First-principles data

Calculations on LaPdSb2 in P4/nmm (on the lattice of UPdSb2) with PBEsol yield an average DOS within approximately ±0.4 eV of the Fermi level of 0.604 states/eV per atom.
With PBEsol, we obtain for BaCdPt in P4/nmm (+1.2% biaxial strain in the (001) plane) an average DOS within approximately ±0.2 eV of the Fermi level of 0.314 states/eV per atom, a strain-induced change in total energy of 0.990 meV per atom and a mean in-plane stress (negative in compression) of 0.543 GPa.
Calculations on In6AgNiPd4 in I4/mmm with HSEsol yield a mean atomic volume of 16.9 Å³ per atom.
With PBEsol, we obtain for FePd2Se2 in Ibam (-1.6% uniaxial strain along [010]) a net magnetic moment μ of 0.00 μ_B/atom.
With LDA, we obtain for Ca2SbI in P3m1 a lowest ω_opt(Γ) (< 0 if imaginary) of 55.20 cm⁻¹.
With PET-OMAD-S (machine-learned potential), we obtain for Pb4GeS5 in I4 (under biaxial strain of -0.8% in the (001) plane) a strain-induced change in total energy of 1.461 meV per atom and a mean in-plane stress (negative in compression) of -1.202 GPa.
Calculations on Au4Ge in I4/m with BEEF-vdW yield an E_f of 0.06 eV per atom.
With PBEsol+U, we obtain for UCs2O4 in Cmmm (uniaxially strained by +2% along [100]) a mean atomic volume of 26.4 Å³ per atom.
Calculations on zircon-type VYO4 (+2% equibiaxial strain in (100), other strain components zero) with PET-OMat-S (machine-learned potential) yield a strain-induced change in total energy of 10.63 meV per atom and a mean in-plane stress (negative in compression) of 5.871 GPa.
With r2SCAN+rVV10, we obtain for InC4Se2F2 in P-1 (remark: doubtful: it includes the strain energy of another functional's geometry) an E_f of -0.29 eV per atom.
With r2SCAN, we obtain for Zr4TiC2Se in P-6m2 an E_f of -0.92 eV per atom.
With HSE06, we obtain for AlInCu2O4 in P2/m (P = 1.5 GPa) a calculated minimum direct energy gap of 2.709 eV.
With HSE06, we obtain for LuNa3Cl6 in R3 a lattice parameter along the a axis of 6.962 Å, a lattice parameter c of 18.73 Å, a crystal density of 2.893 g/cm^3 and a mean NN distance of 2.656 Å.
With r2SCAN, we obtain for Ag3Nb4 in P6/mmm (same cell size and shape as Nb4Cu3) an average DOS within approximately ±0.2 eV of the Fermi level of 0.817 states/eV per atom, a GH of 93.54 GPa, a Young's modulus (Voigt–Reuss–Hill average) of 255.4 GPa, an elastic tensor component C11 of 479.7 GPa, an elastic tensor component C12 of 302.3 GPa and an elastic tensor component C13 of 195.5 GPa.
With HLE16, we obtain for LiNbO3-type TiMgO3 (under biaxial strain of +2% in the (0001) plane) (remark: doubtful) a me* of 2.34 m_e.
With PBEsol, we obtain for WCa3O6 in Fm-3m (P = 3 GPa) a mean atomic volume of 13.3 Å³ per atom. Experiment gives WCa3O6 (P21/c) at ambient pressure a volume of 12.91 Å³/atom (diffraction).
Calculations on Cu8In2Sb in C2/m with LDA (remark: doubtful: it includes the strain energy of another functional's geometry) yield an E_f of 0.13 eV per atom.
Calculations on Nb2P in Pnma with r2SCAN yield an E_f of -0.87 eV per atom.
With HSE06, we obtain for K2CsCl3 in P-3m1 a mean atomic volume of 35.5 Å³ per atom.
With PET-MAD-S 1.6 (machine-learned potential), we obtain for CdAg2SiS3Te in Cm (under biaxial strain of +1.6% in the (001) plane) a mean atomic volume of 24.3 Å³ per atom.
Calculations on HfAg2Rb2Te4 in C2/m (under biaxial strain of -1% in the (001) plane) with r2SCAN yield a strain-induced change in total energy of 1.391 meV per atom and a mean in-plane stress (negative in compression) of -0.674 GPa.
With mBJ, we obtain for Pb4SSe2Te in Cccm (remark: doubtful) a mh* (harmonic average over directions) of 0.144 m_e.
Calculations on Co3Ge2S2 in R-3m (shear strain of +2.25% between the [0001] and [1-100] directions) with AM05 yield an average DOS within approximately ±0.2 eV of the Fermi level of 0.688 states/eV per atom, a spin polarisation near the Fermi level of 2.38 % and a largest on-site spin moment of 0.034 μ_B.
Calculations on Co3Fe in P63/mmc with HISS yield a calculated band gap of 0.00 eV.
With r2SCAN, we obtain for Sn2Cu5S7 in C2 (-1.2% biaxial strain in the (100) plane) a lattice parameter along the a axis of 12.20 Å, a unit-cell parameter b of 5.324 Å, a lattice parameter c of 8.399 Å, a crystal density of 4.786 g/cm^3, a mean NN distance of 2.296 Å and a d_min(Cu–first shell) of 2.265 Å. In experiments on Sn2Cu5S7 (C2), a = 12.058, b = 5.406, c = 8.503 Å (293 K, synchrotron powder diffraction, on the paper's own axes).
Calculations on AgNiF4 in C2/m (same cell size and shape as PdAgF4) with HSE06 (remark: doubtful: the cells may be in different spin or electronic states, so their differences needn't come from the stated change) yield a calculated band gap of 1.92 eV.
Calculations on HfGa2CdO6 in P-6m2 with r2SCAN+rVV10 yield a 589 nm reflectivity of 11.07 %, a refractive index at a wavelength of 589 nm of 1.982, a 589 nm extinction coefficient of 0.152, a refractive index at a wavelength of 193 nm of 2.132 and a 193 nm extinction coefficient of 0.875.
Calculations on FeSnH in Pmma with PBEsol+DMFT yield a long-time d-shell moment in the paramagnet (maximum over sites) of 0.873 μ_B, a maximum equal-time d-shell moment of 1.825 μ_B and a quasiparticle mass enhancement of 2.623.
With HSE06, we obtain for C10H8I2N2Pt in C2/c (remark: doubtful) a mh* (harmonic average over directions) of 2.698 m_e.
Calculations on VAlO4 in I41/amd with HSE06 yield a mean atomic volume of 10.8 Å³ per atom.
With PBE0, we obtain for Cs3InF6 in Fm-3m a calculated band gap of 7.86 eV.
Calculations on Ni4In3Co in P4/mmm with PET-OMat-S (machine-learned potential) (remark: without LO-TO splitting) yield a maximum zone-center phonon frequency (no LO-TO splitting) of 238 cm⁻¹.